Calculated properties

Within r2SCAN meta-GGA, Hf2MoGe2 (P4/mbm) is found to have a bulk modulus B0 of 171 GPa.
Within PET-MAD-S 1.6 (machine-learned potential), TiRhAuSn (F-43m) is found to have a lowest optical-branch frequency at the BZ center (negative for an imaginary mode) of 40.03 cm-1.
CoRh5 (P-3m1) was studied in MACE-MPA-0 (machine-learned potential), where its bulk modulus B0 equals 269 GPa.
CdPbSe3Sn2Te (Pmmm) was studied in DFT (PBEsol) (remark: doubtful), where its density of states N(E) averaged over approximately EF ± 0.4 eV equals 0.117 states/eV per atom.
Within OFR2, Li4ZrS4 (I-42m) is found to have an electron effective mass of 0.75 mₑ.
CaIn2O4 (Fd-3m) was studied in DFT-LDA, where its electron effective mass equals 0.31 mₑ.
Within HSE06+D3(BJ), C5H4N2O2 (P21/m) (P = 1 GPa) is found to have a volume per atom of 9 Å3/atom. Measurements on C5H4N2O2 (P21/m) at ambient pressure find a volume of 10.17 Å³/atom (293 K, diffraction).
Within HSE06 hybrid DFT, AgBaFeNaO8V2 (P3m1) is found to have a volume per atom of 13 Å3/atom.
Ge3N4O2Si (P1) (+4.5% biaxial strain parallel to (001)) was studied in DFT (PBEsol), where its electron effective mass equals 0.35 mₑ.
Within DFT-LDA, AlB2-type B2Nb (P6/mmm) (+4.5% [11-20]/[0001] shear strain) is found to have a density of states N(E) averaged over approximately EF ± 0.2 eV of 0.336 states/eV per atom, a ⟨vF⟩ of 8.157 10⁵ m/s, an E_strain of 13.72 meV/atom and a shear stress of 10.65 GPa.
Within PET-OMAD-S (machine-learned potential), TaNb6MoC4 (P3m1) is found to have a volume per atom of 14 Å3/atom.
pyrite-type N2Si was studied in DFT (PBEsol) (remark: doubtful), where its hole conductivity effective mass (directional harmonic mean) equals 0.703 mₑ.
Within PET-MAD-S 1.6 (machine-learned potential), Cs3F6Rh (R-3) is found to have a volume per atom of 21 Å3/atom.
CoMnNbSi2 (I-4m2) was studied in HSE12s (remark: not the ground state), where its magnetic moment per atom equals 1.0 μB/atom.
CsH2Rb (P4/mmm) (-2.4% biaxial strain parallel to (110)) was studied in HSE06@PBE, where its calculated Eg^dir equals 3.735 eV.
Within optB86b-vdW, C10H2CuF12O4 (P-1) is found to have a maximum site-projected spin moment of 0.564 μ_B.
Within MS-PBEl, Fe3Ta2V (P63/mmc) (remark: doubtful) is found to have a density of states N(E) averaged over approximately EF ± 0.4 eV of 1.009 states/eV per atom, a spin polarisation in the vicinity of the Fermi level of -3.76 % and a maximum site-projected spin moment of 1.692 μ_B.
Sr4AuZn3 (Pmm2) (-1% biaxial strain in the (001) plane) was studied in DFT (PBEsol), where its density of states N(E) averaged over approximately EF ± 0.2 eV equals 0.757 states/eV per atom, its E_strain equals 0.689 meV/atom and its avg. in-plane stress (+ = tension) equals -0.425 GPa.
Co4CrGa3 (P4/mmm) was studied in PBEsol+SOC, where its density of states N(E) averaged over approximately EF ± 0.2 eV equals 0.662 states/eV per atom, its maximum site-projected spin moment equals 1.492 μ_B and its largest magnitude of the atomic orbital moment μL equals 0.026 μ_B.
Within MVS, pyrite-type O2Pt is found to have an electron effective mass of 0.58 mₑ.
Within AM05, Ba2NaP2Rb (P-4m2) is found to have a bulk modulus B0 of 26 GPa.
Within MS-PBEl, IrMgSn2 (Cmcm) is found to have a calculated VBM–CBM gap of 0.0 eV.
Within r2SCAN+D4, C5H10N2Te2 (C2/c) (at 2 GPa) (remark: doubtful: the cell isn't fully relaxed) is found to have a hole conductivity effective mass (directional harmonic mean) of 0.833 mₑ.
Within DFT (PBEsol), CoFePd6 (P4/mmm) is found to have a stiffness matrix element C13 of 170.6 GPa, a stiffness matrix element C33 of 257.9 GPa, a stiffness matrix element C44 of 105.5 GPa, a maximum site-projected spin moment of 3.196 μ_B, a MAE per atom (> 0 for easy axis) of -0.046 meV/atom and a uniaxial magnetocrystalline anisotropy constant Ku (positive for easy axis) of -0.527 MJ/m³.